Computed values

Q: What does SevenNet-0 (machine-learned potential) give for cubic Laves phase MgZn$_2$?
A: The E$_{form}$ is -0.12 eV per atom.
Experimentally, MgZn2 (P63/mmc) has a formation enthalpy of -32.7 kJ/mol (298 K, tin solution calorimetry).

Q: What does DFT (r2SCAN) give for YGa$_2$N$_3$ (yttrium gallium nitride) in P3m1?
A: The electron effective mass is 0.17 m_e.

Q: What does WC give for PtNi$_3$ intermetallic in Pmmm (+0.8% axial strain in the [010] direction)?
A: The magnetic moment is 0.58 μB/atom.
When unstrained Ni0.75Pt0.25 (alloy) is measured, the saturation moment per atom is 0.44 μB.

Q: What does DFT-PBEsol give for BaReO3 in P63mc (-2% biaxial strain in the (0001) plane)?
A: The near-Fermi-level density of states (DOS, window half-width ≈ 0.2 eV) is 0.451 states/eV per atom and the average in-plane stress (σ$_{xx}$ + σ$_{yy}$)/2 (tensile > 0) is -3.603 GPa.

Q: What does Stillinger-Weber (force field) give for Cd$_3$Zn$_3$SeTe$_5$ in Cm (remark: without LO-TO splitting)?
A: The top zone-centre optical mode is 289 1/cm.

Task: estimate the Tersoff (force field) result for Ge$_7$Si in Pmm2 (+1.5% equibiaxial strain in (100)).
Answer: strain energy per atom 5.403 meV atom⁻¹ and average in-plane stress (σ$_{xx}$ + σ$_{yy}$)/2 (tensile > 0) 2.537 GPa

Task: estimate the DFT-PBEsol result for Na$_2$IrO$_3$ (sodium iridium oxide) in C2/m (-1.2% axial strain in the [010] direction).
Answer: lattice parameter a 5.488 Å, lattice constant b 9.323 Å, c-axis length 5.566 Å, ρ$_{calc}$ 7.073 g/cm³, average nearest-neighbor distance ⟨d$_{NN}$⟩ 2.110 Å and shortest Ir–neighbor distance in the first coordination shell 2.025 Å
When Na2IrO3 (C2/m) is measured, a = 5.43, b = 9.4, c = 5.61 Å (single crystal, single-crystal XRD, on the paper's own axes).

Task: estimate the DFT (LDA) result for an isolated sheet of Hf$_2$TiS$_3$Se$_3$ (remark: doubtful: the gap is so narrow that the bands may be crossed or inverted).
Answer: calculated energy band gap 0.06 eV

Q: What does DFT (r2SCAN) give for Si4CSn3 in Pm (+1% uniaxial strain along [010])?
A: The longest Sn–neighbour distance in the first coordination sphere is 2.771 Å and the average transverse strain is -0.237 %.

Q: What does DFT-PBEsol give for La4P2O3 in P-6m2?
A: The E$_{form}$ is -2.40 eV per atom.

Task: estimate the SevenNet-l3i5 (machine-learned potential) result for nickeline (NiAs) (relaxed from P63/mmc).
Answer: volume per atom 14.5 Å3/atom
In experiments on it, the volume is 14.07 Å³/atom (diffraction).

Task: estimate the PBE+D3(BJ) result for an isolated sheet of SnBrI.
Answer: electron effective mass 0.30 m_e

Q: What does DFT-PBEsol give for SnSi$_3$CGe$_3$ in Cm ([100] axis strained by +2%, remaining dimensions unchanged)?
A: The average nearest-neighbor distance ⟨d$_{NN}$⟩ is 2.151 Å, the shortest Sn–neighbor distance in the first coordination shell is 2.270 Å and the longest Sn–neighbour distance in the first coordination sphere is 2.270 Å.

Task: estimate the PET-OMat-S (machine-learned potential) result for fluorite-type ZrH$_2$ (remark: doubtful: the cell is unstable against strain in DFT).
Answer: elastic stiffness constant C$_{11}$ 102.9 GPa, elastic stiffness constant C$_{12}$ 137.2 GPa and elastic stiffness constant C$_{44}$ 20.31 GPa

Task: estimate the DFT-PBEsol result for Li8SiGeO8 in Amm2 (+0.8% uniaxial strain along [010]).
Answer: volume per atom 9.3 Å3/atom

Q: What does MACE-MPA-0 (machine-learned potential) give for In$_2$MgPb intermetallic in P6$_3$/mmc?
A: The volume per atom is 29.5 Å3/atom.

Task: estimate the DFT-PBEsol result for NiAgIr$_2$ intermetallic in P4mm.
Answer: E$_{form}$ 0.16 eV per atom

Q: What does rev-vdW-DF2 give for La$_2$FeAlO$_6$ (lanthanum iron aluminum oxide) in Pmmm?
A: The volume per atom is 11.0 Å3/atom.

Q: What does WC give for Ru2Co3Cu5 in P-6m2 (+2% biaxial strain in the (10-10) plane)?
A: The magnetic moment is 0.38 μB/atom.

Q: What does B3LYP give for ScAlN2 in C2/m (-0.8% biaxial strain in the (010) plane)?
A: The calculated direct band gap is 3.349 eV.

Task: estimate the DFT (r2SCAN) result for In3Ga2Al3P8 in Cm (+0.75% biaxial strain in the (001) plane).
Answer: volume per atom 22.5 Å3/atom

Q: What does rev-vdW-DF2 give for Ge$_2$SbGaTe$_5$ in P3m1 (-1.6% equibiaxial strain in (0001))?
A: The volume per atom is 28.0 Å3/atom.

Q: What does DFT-PBE give for LaBiAl2O6 in I-42m?
A: The lattice parameter a is 5.371 Å, the c-axis length is 7.681 Å, the ρ$_{calc}$ is 7.461 g/cm³ and the average nearest-neighbor distance ⟨d$_{NN}$⟩ is 2.037 Å.

Task: estimate the rSCAN result for Heusler MnCo$_2$Sb.
Answer: magnetic moment 1.50 μB/atom

Q: What does DFT-PBEsol give for an isolated sheet of MoSTe (both in-plane lattice constants changed by +2%)?
A: The lowest zone-centre optic mode frequency (negative when imaginary) is 161.3 1/cm.

Q: What does DFT (r2SCAN) give for tetragonal CaTiO$_3$ in I4/mcm?
A: The volume per atom is 11.2 Å3/atom.
In experiments on CaTiO3 (I4/mcm), the volume is 11.76 Å³/atom (298 K, diffraction).

Task: estimate the DFT (LDA) result for HgGeO3 in R32 (at 12 GPa).
Answer: volume per atom 10.7 Å3/atom

Q: What does DFT-PBEsol give for Mg$_2$TiGeO$_6$ in R3?
A: The E$_{form}$ is -2.62 eV per atom.

Q: What does DFT-PBE give for NiAs-type VS in P6$_3$/mmc?
A: The near-Fermi-level density of states (DOS, window half-width ≈ 0.4 eV) is 0.732 states/eV per atom.

Q: What does EAM (force field) give for AgAl3 in P4/mmm?
A: The volume per atom is 16.6 Å3/atom.

Task: estimate the GW (G₀W₀@PBE) result for HgMg$_2$SeTe$_2$ in P3m1 (-1.2% equibiaxial strain in (0001)).
Answer: calculated direct band gap 0.886 eV

Task: estimate the DFT-PBEsol result for Co$_3$Ir intermetallic in P-6m2.
Answer: volume per atom 11.7 Å3/atom